Simulation summary

orthorhombic LiSb3O4Br2 (Amm2, #38) by r²SCAN => E_form -1.38 eV/atom
tetragonal InNbO3 (I4_1md, #109) by r²SCAN => mass density 5.67 g/cc, E_hull (compound itself excluded from the hull) 62 meV per atom, cohesive energy (E_coh) 5.76 eV/atom
orthorhombic KLuZnTe3 (Cmcm, #63) by r2SCAN+rVV10 => E_form -1.22 eV/atom
rhombohedral ordered In0.5Al0.5O (R32, #155) by r²SCAN => average volume per atom 14.1 Å^3/atom
rhombohedral Ac2MgSnO6 (R-3, #148) by r²SCAN => CBM effective mass 0.41 m₀
ZnP2 (I4122) by HSE => calculated minimum vertical gap between the valence and conduction bands 2.74 eV [experimental value: ZnP2 (P41212): smallest direct gap = 2.46 eV (optical spectra)]
orthorhombic W2CrB4 (Immm, #71) by r²SCAN => largest atomic magnetic moment 2.18 μ_B, volume magnetization μ_0M 0.00 T, spin polarization ratio at the Fermi energy (absolute value) 0.0 %, ferromagnetic stabilization energy relative to the lowest competing magnetic order -44 meV per magnetic atom
SrAl2P2 (R-3m) by GGA-PBE => mass density 2.93 g/cc, E_hull (compound itself excluded from the hull) 46 meV per atom, cohesive energy (E_coh) 3.82 eV/atom
rhombohedral GaRhO3 (R-3, #148), gap: HSE06, wavelength: 589, thickness: 500 by r2SCAN with independent particles and HSE06's gap => spread of the absorption onset energy E_onset between polarisations 0.00 eV, linear absorption coefficient at a wavelength of 589 nm 0.00 per μm, independent-particle electronic dielectric constant 5.67, Abbe number 14.9
monoclinic ordered GeTe0.5S0.5 (Cm, #8) by rev-vdW-DF2 => mass density 5.24 g/cc, E_hull (compound itself excluded from the hull) 43 meV per atom
orthorhombic BaCaNb2O6 (Imm2, #44) by r²SCAN => E_form -3.04 eV/atom
monoclinic Sn2OF2 (C2/m, #12) by an optimally tuned hybrid (PBE-based) => short-range HFX fraction α_SR (tuned) 41.9 %, Wannier function spread (tuning orbital) 2.09 Å²